ensemble Monte Carlo (on r2SCAN's valleys corrected by HSE06) run on In2AsP [P-4m2, #115] finished: fall of the electrons' velocity between the field of its maximum and twice that field = 31 %, maximum drift velocity of electrons = 2.86 10⁷ cm/s, field at which electrons reach 90% of their maximum velocity = 4.2 kV/cm, electron mobility along the field by Monte Carlo = 9900 cm²/(V s), field at the electrons' peak velocity = 6.1 kV/cm, mean velocity of electrons over their first 50 nm at 100 kV/cm = 6.09 10⁷ cm/s
Meep, on r2SCAN with the gap of HSE06 run on Pr6Ga11NbO28 [C2] finished: wire-grid extinction ratio at 193 nm = 10.7 dB, wire-grid transmittance at 193 nm = 53 %
r²SCAN run on Hg2ZnTe3 [Cc, #9] finished: electronic permittivity by r2SCAN = 12.81
r2SCAN+rVV10 run on Si2ON2 [Cmc21], (110) surface finished: surface energy = 2.2 J/m²
r²SCAN run on La3Mg4Si4 [Immm, #71], (013) surface plane finished: work function = 2.5 eV
r²SCAN run on B2 LaCd finished: ratio of the second-greatest to the greatest of the three principal plasma energies = 1, share of sunlight that a flat surface absorbs = 40 %, transmittance of daylight through a film 200 nm thick = 0.00 %, plasmonic quality −ε1/ε2 at 555 nm = 0.39, reflectance at 555 nm = 60 %, contrast of the reflectance between polarisations at 555 nm = 0 points
r²SCAN run on Zr2GeTe [P63/mmc, #194] finished: shear modulus = 47 GPa, Young's modulus = 120 GPa
r2SCAN+rVV10 run on DySCl [P21/c, #14] finished: lattice thermal conductivity along a at 300 K by the Boltzmann equation in r2SCAN = 2.15 W/(m K), lattice thermal conductivity along b at 300 K by the Boltzmann equation in r2SCAN = 3.18 W/(m K), lattice thermal conductivity along c at 300 K by the Boltzmann equation in r2SCAN = 3.22 W/(m K), free path beyond which half of the heat is carried at 300 K by the Boltzmann equation in r2SCAN = 18.9 nm, mean lattice thermal conductivity with one isotope of each element at 300 K by the Boltzmann equation in r2SCAN = 2.92 W/(m K), share of the heat-carrying phonons' scattering that is by four-phonon collisions at 300 K by the Boltzmann equation in r2SCAN = 10.0 %
r²SCAN run on Mg2CdO3 [Immm, #71] finished: net moment = 0.0 μB per atom
AMSET in r2SCAN run on AgAlO2 (silver aluminium oxide) [P63/mmc, #194], temperature: 300, carriers: electrons, doping: 19 finished: mobility of electrons at 300 K by AMSET = 78 cm²/(V s), Seebeck coefficient with 10¹⁹ electrons per cm³ at 300 K by AMSET = -216 μV/K, peak power factor with electrons at 300 K by AMSET = 4.8 μW/(cm K²)
r²SCAN run on CuScAs2O7 [C2, #5] finished: static permittivity = 13
perturbation theory (r2SCAN) run on Cu3Mg2SbO6 [R-3c] finished: electronic permittivity, as AMSET was given it = 4.9
r2SCAN+rVV10 run on SrBi2Te4 [R-3m, #166], (0001) surface plane finished: ionization potential = 5.9 eV
HSE run on Sr2Ge3O8 [C2/m] finished: calculated least direct gap = 5.03 eV, density = 5.29 g/cm³, energy above competing phases = 59 meV/atom
r²SCAN run on LaCd2 [P6/mmm, #191] finished: energy of formation = -0.4 eV per atom
r²SCAN run on BeCdGe2P4 [I-4, #82] finished: electronic permittivity by r2SCAN = 10.36
r2SCAN+U run on MgCrO4 (magnesium chromate(VI)) [Cmcm, #63] finished: volume = 12 Å³ per atom [measured: volume 11.78 Å³/atom (diffraction)]
r2SCAN+DMFT at 600 K with a fixed double counting, paramagnetic, with an assumed rate for phonons run on Heusler Co2FeGe, double counting: fixed, bands: r2scan, kelvin: 600 finished: resistivity at 600 K by DMFT = 161 μΩ cm, paramagnet's Seebeck coefficient at 600 K by DMFT = -41 μV/K
r²SCAN run on Pb3As2 [R-3m, #166] finished: volume = 30 Å³ per atom
derived from Berry phases for the Born charges (r2SCAN+U) run on KGe2V3O9 [P63/mmc] finished: largest principal Born charge of V = 4.41 e
HSE run on SrAcCrO4 [I4mm, #107] finished: calculated least direct gap = 4.02 eV
r²SCAN run on CsLa2CuSe4 [Cmcm, #63] finished: lattice thermal conductivity along a at 300 K by the Boltzmann equation in r2SCAN = 2.15 W/(m K), lattice thermal conductivity along b at 300 K by the Boltzmann equation in r2SCAN = 1.30 W/(m K), lattice thermal conductivity along c at 300 K by the Boltzmann equation in r2SCAN = 1.49 W/(m K), free path beyond which half of the heat is carried at 300 K by the Boltzmann equation in r2SCAN = 28.3 nm, mean lattice thermal conductivity with one isotope of each element at 300 K by the Boltzmann equation in r2SCAN = 1.65 W/(m K), share of the heat-carrying phonons' scattering that is by four-phonon collisions at 300 K by the Boltzmann equation in r2SCAN = 11.1 %
Boltzmann equation in r2SCAN+rVV10 run on Cs2Cd3Te4 [Ibam, #72] finished: share of the lattice thermal conductivity that is tunnelling between modes at 300 K by the Boltzmann equation in r2SCAN = 20.00 %, ratio of the best direction's lattice thermal conductivity to the worst's at 300 K by the Boltzmann equation in r2SCAN = 1.36, lattice thermal conductivity in its worst direction at 300 K by the Boltzmann equation in r2SCAN = 0.44 W/(m K), mean width of the phonons, as a share of their frequency, at 300 K by the Boltzmann equation in r2SCAN = 3.80 %, mean lattice thermal conductivity in r2SCAN with dispersion forces at 300 K = 0.53 W/(m K)
the Bethe-Salpeter equation for an X-ray absorption spectrum (on r2SCAN's bands) run on CaBi4S7 [C2/m, #12], element: S finished: cross-section at the first peak of the S K edge by the Bethe-Salpeter equation = 0.30 Mb